Simulation summary

trigonal WMoS2Se2 (P3m1), point defect S_{Mo}[0], cell size N_atoms = 24
functional: DFT-HSE06
remark: doubtful
cell spin magnetic moment: 0.500 μ_B
maximum atom-resolved spin moment: 0.104 μ_B

rhombohedral W4Se7S (R3m), freestanding sheet, 1-layer slab
functional: DFT (LDA)
remark: doubtful
CBM depth below vacuum: 3.89 eV

trigonal Ti4Al2CN (P-3m1), (10-10) surface plane, t_film = 13.1 Å
functional: DFT-PBE
average nearest-neighbor distance ⟨d_NN⟩: 2.252 Å
separation of the film's two opposite outermost atomic planes: 11.91 Å
closest atom–atom distance: 2.019 Å

LiCuHBr (R3m), (11-20) surface, 5.6 Å film
functional: DFT-PBEsol
remark: doubtful: it includes the strain energy of another functional's geometry
E_surf: 0.18 J m-2

WMo3Se4S2Te2 (Pm)
functional: PBE+D3(BJ)
density ρ: 7.490 g/cm^3
average nearest-neighbor distance ⟨d_NN⟩: 2.497 Å
lattice constant a: 5.689 Å
unit cell dimension b: 3.299 Å
cell parameter along the c axis: 13.08 Å
lattice angle β of the conventional cell: 90.64 deg

WMoTe4, sheet
functional: DFT-PBEsol
near-Fermi-level density of states (DOS, window half-width ≈ 0.4 eV): 0.248 states/eV per atom

tetragonal HfTa2C3 (I4/mmm), (001) surface plane, t_film = 20.2 Å
functional: rev-vdW-DF2
E_surf: 2.12 J m-2

tetragonal lithium gallium ditelluride (LiGaTe2) (P-4m2), point defect V_{Te}[0], 32-atom cell, μ_i = μ_i(pure element)
functional: MACE-MPA-0 (machine-learned potential)
defect formation enthalpy ΔH_f: 2.26 eV

barium dichloride (BaCl2), (001) surface slab, ≈9-Å-thick layer
functional: DFT-PBEsol
theoretical minimum vertical band gap: 5.293 eV

rutile TiO2 (P42/mnm), (110) surface, 6.5 Å film
functional: PBE0+D3(BJ)-ATM
valence band maximum below the vacuum level: 8.98 eV
expt.: ionisation energy = 8.2 eV ((110) face)

monoclinic BiSbAs2O8 (Pm), point defect Si_{As} (site 2 of 2), 1 out of 6
functional: DFT (LDA)
theoretical max. energy gap near E_F: 2.733 eV
theoretical electronic gap between occupied and empty levels: 0.000 eV

carbon (C), freestanding sheet
functional: PBE0
theoretical electronic gap between occupied and empty levels: 0.000 eV

tetragonal FeNi2 (I4/mmm), (110) surface plane, t_film = 5.3 Å
functional: DFT-PBE
remark: doubtful
spin polarization near the Fermi level: -70.24 %

rhombohedral copper chromium disulfide (CuCrS2) (R3m), (11-20) surface plane, t_film = 6.9 Å
functional: DFT-r2SCAN
CBM depth below vacuum: 4.93 eV

monoclinic BiSb3Se3Te3 (Pm)
functional: PET-MAD-S 1.6+D3(BJ) (machine-learned potential)
isotropic shear modulus μ (Hill approximation): 17.84 GPa
Hill-averaged Young's modulus: 44.61 GPa

monoclinic Hf2Al3NbC6 (C2)
functional: DFT-PBEsol
near-Fermi-level density of states (DOS, window half-width ≈ 0.4 eV): 0.409 states/eV per atom